Simulation summary

DFT (PBEsol) run on B₂Ti₃ (space group P4/mbm) finished: electrical resistivity at 300 K = 43 uOhm cm
DFT (r2SCAN) run on AgLuSn (space group P6₃mc) finished: electrical resistivity at 300 K = 26 uOhm cm
DFT (r2SCAN) run on delafossite CoO₂Pd (space group R3̄m), uniaxial ε_[0001] = +1.5%, ε⊥ = 0 finished: electrical resistivity at 300 K = 5 uOhm cm [experiment: CoO2Pd (delafossite 3R, R-3m): resistivity = 3.1 μΩ cm (in the basal plane, 295 K, four-wire transport on focused-ion-beam-patterned crystal)]
DFT (PBEsol) run on Ir₇Ti (space group Fm3̄m) finished: electrical resistivity at 300 K = 8 uOhm cm
DFT (r2SCAN) run on AlB2-type ZrB2 (space group P6/mmm), +1.5% shear strain between [0001] and [1-100] finished: electrical resistivity at 300 K = 5 uOhm cm [experiment: unstrained ZrB2 (P6/mmm): resistivity = 9.2 μΩ cm (298 K)]
DFT (PBEsol) run on Nb₂Si₂Ti (space group P4/mbm) finished: electrical resistivity at 300 K = 27 uOhm cm
DFT (PBEsol) run on Y3Mg2In (space group P4/mmm), on the lattice of Y3Ag2In finished: electrical resistivity at 300 K = 74 uOhm cm
DFT (r2SCAN) run on V2Ag2C (space group R-3m) finished: electrical resistivity at 300 K = 41 uOhm cm
DFT (PBEsol) run on CMo₂Si (space group Pmm2) finished: electrical resistivity at 300 K = 28 uOhm cm
DFT (r2SCAN) run on SbTeY₂ (space group P4/mmm) finished: electrical resistivity at 300 K = 24 uOhm cm
DFT (r2SCAN) run on AuGa₂LaZn (space group I4̄m2), with the lattice vectors of LaCuZnGa₂ finished: electrical resistivity at 300 K = 14 uOhm cm
DFT (r2SCAN) run on AuC₂Nb₄Si (space group P6̄m2) finished: electrical resistivity at 300 K = 58 uOhm cm
DFT (PBEsol) run on C₃HfNbTa (space group P3m1), under biaxial strain of -1.2% in the (112̄0) plane finished: electrical resistivity at 300 K = 18 uOhm cm
DFT (r2SCAN) run on Au (space group Fm3̄m) finished: electrical resistivity at 300 K = 3 uOhm cm [experiment: resistivity = 2.22 μΩ cm (293 K)]
DFT (r2SCAN) run on RuCoNiAl3 (space group P3m1) finished: electrical resistivity at 300 K = 9 uOhm cm
DFT (PBEsol) run on GaLaPdSn (space group R3m), with the lattice vectors of LaPdGaAl finished: electrical resistivity at 300 K = 34 uOhm cm
DFT (r2SCAN) run on Ba2CuZnSn2 (space group P-6m2) finished: electrical resistivity at 300 K = 32 uOhm cm
DFT (PBEsol) run on InNiSn (space group F-43m) finished: electrical resistivity at 300 K = 6 uOhm cm
DFT (r2SCAN) run on HfSbZn₂ (space group I4̄m2) finished: electrical resistivity at 300 K = 23 uOhm cm
DFT (PBEsol) run on Cu7Ge (space group Fm-3m), +0.75% shear strain between [110] and [001] finished: electrical resistivity at 300 K = 6 uOhm cm
DFT (r2SCAN) run on IrO₄Ru (space group P4̄2₁m), 2/2 superlattice finished: electrical resistivity at 300 K = 15 uOhm cm
DFT (r2SCAN) run on Sc2C (space group R-3m) (remark: doubtful) finished: electrical resistivity at 300 K = 51 uOhm cm
DFT (r2SCAN) run on TiTaAu (space group P4/nmm) finished: electrical resistivity at 300 K = 30 uOhm cm
DFT (r2SCAN) run on Al₃W₄ (space group I4/mmm) finished: electrical resistivity at 300 K = 64 uOhm cm